Crystal & Symmetry & Theory & Result & measured \\
\hline
rock-salt CeO & - & r²SCAN & elastic modulus 216 GPa & - \\
ZrO2 & P4/nmm & GGA-PBE & net magnetization 0.00 Bohr magnetons per atom & - \\
EuPt2Si2 & P4/nmm & r²SCAN & ρ$_{calc}$ 11.16 g/cm3; E$_{hull}$ (compound itself excluded from the hull) -64 meV per atom; E$_{coh}$ 5.65 eV per atom; total DOS at the Fermi energy 0.66 per eV per atom & - \\
Cu3Ni4O7 & R3 & r²SCAN & ρ$_{calc}$ 6.96 g/cm3; E$_{hull}$ (compound itself excluded from the hull) 89 meV per atom; E$_{coh}$ 4.49 eV per atom & - \\
KPb$_{2}$Cl$_{5}$ (potassium lead chloride) & Cmmm, No. 65 & HSE06 & calculated E$_{g}$ 3.49 eV & KPb2Cl5 (monoclinic, P21/c): band gap = 4.79 eV \\
H4 Ni1 O4 & Aea2, No. 41 & r²SCAN+U+rVV10 & net magnetization 0.00 Bohr magnetons per atom & - \\
B1 Se3 Tl3 & P2$_{1}$/m, No. 11 & r²SCAN+rVV10 & ρ$_{calc}$ 7.53 g/cm3; E$_{hull}$ (compound itself excluded from the hull) -7 meV per atom; E$_{coh}$ 3.45 eV per atom & - \\
Sr$_{5}$Mn$_{5}$O$_{13}$ (strontium manganese oxide) & P4/m, No. 83 & r²SCAN+U & atomic volume 12.4 Å³ per atom & volume = 12.29 Å³/atom (293 K, diffraction) \\
LiAlTe$_{2}$ (lithium aluminum telluride) & Cc, No. 9 & r²SCAN+rVV10 & atomic volume 29.7 Å³ per atom & - \\
H1 Hg1 Sb1 Sr1 & P3m1, No. 156 & r²SCAN & ρ$_{calc}$ 7.10 g/cm3; E$_{coh}$ 2.35 eV per atom & - \\
RbTiF5 & P63/m & r²SCAN+U & atomic volume 16.8 Å³ per atom & - \\
CeCuNSe & P4/nmm & HSE06 & calculated E$_{g}$ 1.23 eV & - \\